First-principles data

Formula  Symmetry  Case  Functional  Remark  Result  experiment
Al1 Pd3 Si4 Sr2  P-4m2  neutral Al_i, 30 atoms per supercell  optB88-vdW  -  average DOS within approximately ±0.4 eV of the Fermi level 0.340 states/eV per atom  -
Ca3PbH2  Cmcm  (110) surface, 20.8 Å film  HSEsol  -  calculated smallest direct gap 0.454 eV  -
orthorhombic SrCuO2  -  Mn_Cu, sublattice concentration 1/8  r²SCAN  -  unit cell dimension a 3.577 angstrom; unit cell dimension b 16.20 angstrom; c lattice constant 3.963 angstrom; doped-site bond distance d_avg, averaged over the 4 nearest neighbours 1.883 angstrom; change in average atomic volume 0.713 %  -
bismuth scandate  R3c  -  r²SCAN  -  CBM effective mass 0.71 m₀  -
CrMn2Ni  Fm-3m  -  PET-OMat-S (machine-learned potential)  -  average volume per atom 12.3 Å^3/atom  -
Co4 Ga1  I4/m  -  LDA  -  calculated band gap Eg 0.00 eV  -
Ag1 In2 Sr1  Cmcm  neutral V_Sr, 32 atoms per supercell  HISS  -  average DOS within approximately ±0.4 eV of the Fermi level 0.330 states/eV per atom  -
Bi1 Cs1 H1 In1  P3m1  (11-20) slab, d_slab = 4.8 Å  GGA-PBEsol  -  surface formation energy 0.33 J m-2  -
Al1 Ga2 N4 Sc1  Cmmm  neutral V_Al, 32 atoms per supercell  HSE06  -  calculated largest eigenvalue gap in the neighborhood of the Fermi level 1.077 eV; calculated ε(lowest unoccupied) − ε(highest occupied) 0.000 eV  -
NaPoSe2  I41/amd  -  HSE06  -  average DOS within approximately ±0.4 eV of the Fermi level 0.158 states/eV per atom  -
Ag1 In1 S5 Zn3  P1  Cd_Zn (site 1 of 6), sublattice concentration 1/12  HSE06  -  calculated largest eigenvalue gap in the neighborhood of the Fermi level 2.358 eV; calculated ε(lowest unoccupied) − ε(highest occupied) 2.358 eV  -
Ca2 Co1 N2 Ni1  Pmmm  -  EV93  doubtful: the cells may be in different spin or electronic states, so their differences needn't come from the stated change  average DOS within approximately ±0.4 eV of the Fermi level 0.601 states/eV per atom  -
Pt5In  -  (010) film, about 8 Å thick ({110} on the underlying cubic axes), with Rh for the outermost Pt  r²SCAN  doubtful  magnetization M 0.41 Bohr magnetons per atom  -
Au4 Ge1 Zn1  Fddd  (010) slab, d_slab = 8.9 Å  GGA-PBEsol  -  average DOS within approximately ±0.2 eV of the Fermi level 0.397 states/eV per atom  -
tin  -  thin film exposing the (110) face, thickness: approx. 8 Å  GGA-PBEsol  -  vacuum work function 4.15 eV  -
Sr6IrRhC6P4N2  Pm  -  PET-OMat-S (machine-learned potential)  -  shear modulus (VRH average) 15.64 GPa; Young's modulus E in the Hill approximation 40.19 GPa; maximum phonon frequency at Γ (simulation cell) 1765 cm^-1; alloy formation enthalpy from the Pm parent compounds Sr3IrC3P2N and Sr3RhC3P2N -7.547 meV per atom; ν_VRH 0.285; polycrystalline longitudinal sound velocity 3.626 km/s  -
Cu2HgSnTe4  I-42m  Mn substituting for Sn, 1 in 4  HSE06  doubtful: the moment doesn't fit the electron count, so bands are partly filled on this k-mesh  calculated ε(lowest unoccupied) − ε(highest occupied) 0.000 eV; total magnetic moment per cell 3.75 μ_B; largest local spin magnetic moment μ_spin 4.372 μ_B  -
V8W  I4/mmm  (101) surface, 8.5 Å film  r²SCAN  -  average DOS within approximately ±0.2 eV of the Fermi level 1.315 states/eV per atom  -
Co1 P1 Te1  P2_1/c  (010) slab, d_slab = 8.7 Å  LDA  doubtful: it includes the strain energy of another functional's geometry  surface formation energy 1.32 J m-2  -
In1 Ni2 Sc2  -  thin film exposing the (100) face, film thickness ~7 Å, plane indexed on the ordered lattice, Cu replacing the outermost Ni atoms  vdW-DF2  -  average DOS within approximately ±0.2 eV of the Fermi level 0.736 states/eV per atom  -
Al1 Pt1 Y2  P4/mmm  (110) slab, d_slab = 7.5 Å  r²SCAN+D3(BJ)+SOC  -  surface formation energy 1.46 J m-2  -
Ge3 Ti5  P6_3/mcm  Mn_Ge, sublattice concentration 1/12  HSE06  -  average DOS within approximately ±0.4 eV of the Fermi level 0.466 states/eV per atom  -
ilmenite nickel titanate  -  (11-20) slab, d_slab = 5.0 Å  HSE06  not the ground state  electron affinity χ 3.97 eV  -
Ag3 Pd5  Amm2  -  r²SCAN  -  average DOS within approximately ±0.4 eV of the Fermi level 0.850 states/eV per atom  -
Co1 Ni2 Pd1  I-4m2  (100) slab, d_slab = 5.4 Å  r²SCAN  -  calculated band gap Eg 0.00 eV  -
Ca1 La3 Pt2  Pmc2_1  (110) slab, d_slab = 13.0 Å  HSE06  -  average DOS within approximately ±0.2 eV of the Fermi level 0.696 states/eV per atom  -
Au1 Pd2 Pt9  P4/mmm  neutral Pd_Pt (site 1 of 4), 24 atoms per supercell  r²SCAN  -  avg. 1NN radial relaxation around the defect (+ outward, − inward) 0.004 angstrom; maximum host-atom displacement 0.025 angstrom  -
Cr8 Ru5  R-3m  (10-11) slab, d_slab = 11.8 Å  SevenNet-l3i5 (machine-learned potential)  -  surface formation energy 2.21 J m-2  -
ordered MgZr0.5Ti0.5  P4mm  -  SCAN+rVV10  -  average DOS within approximately ±0.2 eV of the Fermi level 0.602 states/eV per atom; mean carrier speed at the Fermi energy 3.351 10⁵ m/s  -
Ru5 Sn1 Ti4  P4/mmm  -  r²SCAN  -  average DOS within approximately ±0.2 eV of the Fermi level 0.182 states/eV per atom  -
Dy1 Rh2 Si2  I4/mmm  -  GGA-PBEsol  -  unit cell dimension a 4.019 angstrom; c lattice constant 9.913 angstrom  a = 4.022, c = 9.9 Å
Br1 Cl2 Cs3  P-3m1  (10-10) slab, d_slab = 12.8 Å  HISS  doubtful: it includes the strain energy of another functional's geometry  surface formation energy 0.27 J m-2  -